First-principles data

monoclinic Tl3TbEr2Se6 (space group C2/m, No. 12) was studied in HSE06 hybrid DFT (remark: 4f levels left out), where its theoretical direct gap Eg^dir equals 2.15 eV, its theoretical SOC-corrected band gap equals 1.56 eV and its theoretical minimum direct band gap with spin-orbit coupling equals 1.92 eV.

orthorhombic YSBr (space group Pmmn, No. 59) was studied in HSE06 hybrid DFT, where its theoretical direct gap Eg^dir equals 3.85 eV and its theoretical SOC-corrected band gap equals 3.82 eV.

Within HSE06 hybrid DFT, rhombohedral BiAlO3 (space group R3c, No. 161) is found to have a theoretical direct gap Eg^dir of 4.14 eV, a theoretical SOC-corrected band gap of 3.71 eV and a theoretical minimum direct band gap with spin-orbit coupling of 3.72 eV.

triclinic C12H12N2O5SZn (space group P-1, No. 2) was studied in HSE06 hybrid DFT, where its theoretical direct gap Eg^dir equals 3.42 eV and its theoretical SOC-corrected band gap equals 3.36 eV.

Within GW (G₀W₀@r²SCAN), 1T-HfS2 is found to have a theoretical direct gap Eg^dir of 3.07 eV, a QP weight at the VBM of 0.76, a QP renormalization factor Z_CBM of 0.78, a theoretical SOC-corrected band gap of 2.21 eV and a theoretical minimum direct band gap with spin-orbit coupling of 3.06 eV. Experimentally, HfS2 (P-3m1) has a band gap of 2.0 eV (1T layered).

monoclinic Rb2(HF)(BF4)F (space group Cm, No. 8) was studied in HSE06 hybrid DFT, where its theoretical direct gap Eg^dir equals 8.95 eV and its theoretical SOC-corrected band gap equals 8.94 eV.

Within HSE06 hybrid DFT, monoclinic C14H10MnN6Ni (space group C2/m, No. 12) is found to have a theoretical direct gap Eg^dir of 3.49 eV.

Within HSE06 hybrid DFT, monoclinic Cs2Ce2PaS6 (space group C2/m, No. 12) is found to have a theoretical direct gap Eg^dir of 1.97 eV.